When Ag2In2TeS3 (space group #5) is calculated with r²SCAN+rVV10, the volume is 26 Å³/atom. When 1T-RhTe2 (space group #164) is calculated with vdW-DF3-opt2, the volume is 24 Å³/atom. Experiment gives RhTe2 (Pa-3) a volume of 22.27 Å³/atom (diffraction). When Gd2O3 (space group #206) is calculated with r²SCAN, the volume is 16 Å³/atom. When Gd2O3 (Ia-3) is measured, the volume is 15.80 Å³/atom (293 K, diffraction). When Mn2Fe3Al4 (space group #139) is calculated with r²SCAN, the volume is 13 Å³/atom.